Calculations on HgZnSe2 (space group Cm) (external pressure of 4 GPa) with MS-B86bl yield a calculated Eg^dir of 0.286 eV.

Experimentally, Y2O3 (cubic, Ia-3) has a band gap of 5.6 eV. Calculations on A-type Y2O3 (space group P-3m1) with DD-r2SCANH yield a calculated Eg^dir of 7.130 eV.

With DFT-HSE06, we obtain for RaP2O6 (space group P-31m) (with the lattice vectors of RaAs2O6) a calculated Eg^dir of 5.414 eV.

With GW (G0W0 from HSE06), we obtain for LiHgBiF6 (space group P3) a calculated Eg^dir of 6.878 eV.

With DFT-HSE06, we obtain for BeCdZn2S4 (space group R3m) (-1.5% biaxial strain in the (0001) plane) a calculated Eg^dir of 2.766 eV.

With rVV10, we obtain for SiSH2 (space group Cm) a calculated Eg^dir of 2.395 eV.

With DFT-HSE06, we obtain for K4IBrCl2F4 (space group Amm2) (-1.5% (001) biaxial strain) a calculated Eg^dir of 3.327 eV.

With DFT (LDA), we obtain for AgGaSeTe (space group I212121) a calculated Eg^dir of 0.160 eV.

With GLLB-SC, we obtain for GeSi7 (space group Pmm2) (+3% uniaxial strain along [001], other dimensions held) a calculated Eg^dir of 1.168 eV.

With DFT-HSE06, we obtain for Sr5MgO6 (space group C2/m) (+1% biaxial strain in the (100) plane) a calculated Eg^dir of 4.941 eV.

Calculations on HgF2 (space group Pnma) (+1% uniaxial strain along [100]) with GLLB-SC yield a calculated Eg^dir of 2.910 eV.

With B1WC, we obtain for disodium disulfide (NaS) (space group C2/m) a calculated Eg^dir of 2.545 eV.

Calculations on In7N2P4As (space group R3m) (-2.25% uniaxial strain along [11-20]) with DFT-HSE06 yield a calculated Eg^dir of 0.257 eV, an E_strain of 2.938 meV per atom and a uniaxial normal stress (compression negative) of -2.009 GPa.

With r2SCANh, we obtain for Rb2SrCdAs2 (space group P-4m2) a calculated Eg^dir of 1.353 eV.

In experiments on BaO (NaCl type, Fm-3m), the smallest direct gap is 3.98 eV (single crystal, 2 K, direct gap at X point). With B1WC, we obtain for B8 baria a calculated Eg^dir of 3.756 eV.

Calculations on MgHgZn2Te4 (space group I-4) with DFT-HSE06 yield a calculated Eg^dir of 1.699 eV.

Experimentally, unstrained CeO2 (fluorite, Fm-3m) has a smallest direct gap of 3.37 eV (powder, diffuse reflectance). Calculations on ceria (ceric oxide) (space group Fm-3m) (shear strain of +3% between the [001] and [110] directions) with TASK yield a calculated Eg^dir of 2.503 eV.

With DFT-HSE06, we obtain for LaLuCu2O2Se2 (space group P4mm) (-1% (100) biaxial strain) a calculated Eg^dir of 2.122 eV.

Calculations on Ag2Bi2S3Se (space group C2) with TPSSh yield a calculated Eg^dir of 1.119 eV.

Calculations on Na2CaSnSTe3 (space group Cm) (+2% (100) biaxial strain) with B3LYP yield a calculated Eg^dir of 2.200 eV.

Calculations on CaGa2Bi2O7 (space group R32) with HISS yield a calculated Eg^dir of 5.084 eV.

With DD-PBE0, we obtain for BaLaAgS2Se (space group Cmcm) a calculated Eg^dir of 2.927 eV.

In experiments on unstrained ZnS (cubic, F-43m), the band gap is 3.68 eV (298 K). Calculations on 15R-ZnS (space group R3m) (+1.6% biaxial strain in the (0001) plane) with AM05+U yield a calculated Eg^dir of 2.558 eV.

With AM05, we obtain for BaGeF6 (space group Fm-3m) (on the lattice of BaSnF6) a calculated Eg^dir of 6.063 eV.